According to r²SCAN, trigonal strontium disilicide (SrSi2) in P-3m1 has a density of states within about 0.2 eV of the Fermi level of 0.172 states/eV per atom and a mean Fermi velocity of 6.462 10⁵ m/s.
At the PBE level, monoclinic AlGa3In2N6 in Pm shows a shortest distance from In to its first shell of neighbours of 2.105 Å and a longest distance from In to its first shell of neighbours of 2.189 Å.
According to revTPSS, cubic PbNaI3 in Pm-3m has a theoretical smallest direct gap of 1.295 eV.
At the PET-OMAD-S (machine-learned potential) level, cubic NbKH3 in Pm-3m (+1% biaxial strain in the (111) plane) shows an energy relative to the unstrained cell of 0.304 meV/atom and a mean in-plane stress, positive in tension of 0.573 GPa.
According to PET-MAD-S 1.6 (machine-learned potential), In5PS4Cl2 in Amm2 has a formation energy of -0.57 eV per atom.
At the LDA level, tetragonal copper(I) tetraiodomercurate(II) (+2.4% uniaxial strain along [110]) shows a theoretical band gap of 0.30 eV. In the lab, Cu2HgI4 (I-42m) shows a band gap of 1.96 eV (film, optical measurement).
According to PBEsol, rhombohedral CuHP2O6 in R32 has a formation energy of -1.09 eV per atom.
At the SCAN level, hexagonal BiAlMg14 in P-6m2 (remark: doubtful: it includes the strain energy of another functional's geometry) shows a formation energy of -0.02 eV per atom.
According to SevenNet-l3i5 (machine-learned potential), tetragonal NiCdCa2O6 in P4/mmm has a volume of 12.7 Å³ per atom.
At the non-SCC DFTB (tight binding) level, α-quartz silica in P3221 (-1.5% uniaxial strain along [1-100]) shows an energy relative to the unstrained cell of 0.552 meV/atom and a uniaxial stress, positive in tension of -0.957 GPa.
According to PBE, berlinite (AlPO4) in P3221 (-4.5% uniaxial strain along [11-20]) has a theoretical band gap of 5.87 eV. As measured, unstrained AlPO4 (phase not stated) has an optical gap of 8.1 eV.
According to PET-OMat-S (machine-learned potential), Hf2Zr2CN3 in R3m (+3% uniaxial strain along [0001]) has an energy relative to the unstrained cell of 10.59 meV/atom and a uniaxial stress, positive in tension of 9.501 GPa.
At the PET-OMAD-S (machine-learned potential) level, MgPb2TeO6 in Fm-3m (-0.75% biaxial strain in the (001) plane) shows an energy relative to the unstrained cell of 1.091 meV/atom and a mean in-plane stress, positive in tension of -1.835 GPa.
According to HSE06, orthorhombic Pd3Rb2Se4 in Fddd (+0.5% uniaxial strain along [010]) has a theoretical band gap of 1.69 eV.
According to LAK, Ca2FeTaO6 in P4/mmm (remark: doubtful: it includes the strain energy of another functional's geometry) has a formation energy of -2.92 eV per atom.
At the PBE+U level, monoclinic Fe2Mn2Sc2O9 in P21/c shows a volume of 12.1 Å³ per atom.